DFT results

RPBE predicts that PbCuAsS3 in Pmn21 has an ε(0) of 17.2. Measurements on PbCuAsS3 (Pmn21) find a static permittivity of 40 (seligmannite, 295 K, at 2 GHz).
PBE0 predicts that rutile MgF2 in P42/mnm has an ε(0) of 5.3. As measured, it has a static permittivity of 5 (bulk value).
r2SCANh predicts that rock-salt KF has an ε(0) of 5.4. Experimentally, it has a static permittivity of 5.5 (table mostly at 300 K).
DFT-PBE predicts that Mg2Si in Fm-3m has an ε(0) of 23.5. As measured, it has a static permittivity of 20.
PBE+D3 predicts that zinc-blende GaAs in F-43m has an ε(0) of 16.0. Experiment gives it a static permittivity of 13.1 (300 K).
DFT-PBE predicts that Ba3MgSb2O9 in P63/mmc has an ε(0) of 23.1. In the lab, it shows a static permittivity of 21.5 (ceramic, at 5.1 GHz).
r2SCAN+D3 predicts that monazite-type SmPO4 has an ε(0) of 10.8. In the lab, it shows a static permittivity of 11.1 (ceramic, at microwave frequency).
r2SCAN0 gives rhombohedral B4C an ε(0) of 8.0. Experimentally, it has a static permittivity of 10 (rhombohedral).
r2SCAN+D4 predicts that danburite (CaSi2B2O8) has an ε(0) of 6.9. In experiments on CaSi2B2O8 (Pnma), the static permittivity is 6.74 (by parallel-plate capacitance, on a single crystal).
PBE+D3 predicts that CoBr2 in P-3m1 (remark: D3 may have made this false) has an ε(0) of 10.8.
HSE06+D3 predicts that ZnAl2O4 spinel in Fd-3m has an ε(0) of 8.2. Measurements on it find a static permittivity of 8.5 (ceramic, at 12.3 GHz).
r2SCAN+rVV10 predicts that triclinic TlSbS2 (remark: with the DFT code's ε∞) has an ε(0) of 43.8. When it is measured, the static permittivity is 11.891 (300 K).